Computed values

Compound	Symmetry	System	Theory	V/N [Å³/atom]	expt.
Nb2Pd2GeSi	Pmc21	-	r²SCAN	15.5	-
CoHf6Se2	P-62m, No. 189	uniaxial strain ∥ [1-100]: +1.6%	r²SCAN	18.7	-
TiAl2	I41/amd	-0.75% biaxial strain in the (001) plane	GGA-PBEsol	15.4	unstrained TiAl2 (Cmmm): volume 16.09 Å³/atom (diffraction)
AlFe3Mn4	Immm, No. 71	-	MACE-MPA-0 (machine-learned potential)	11.4	-
Ni3AgSb2Bi	Cm, No. 8	uniaxial strain ∥ [001]: -0.75%	GGA-PBEsol	17.7	-
Hg2Zn2SSe3	P3m1, No. 156	+2.4% (0001) biaxial strain	Stillinger-Weber (force field)	25.3	-
Sb2Sc2Se3Te3	R3m, No. 160	-1.5% (0001) biaxial strain	HSE06+D3	27.1	-
VGe2	P6222, No. 180	-	r²SCAN	14.4	-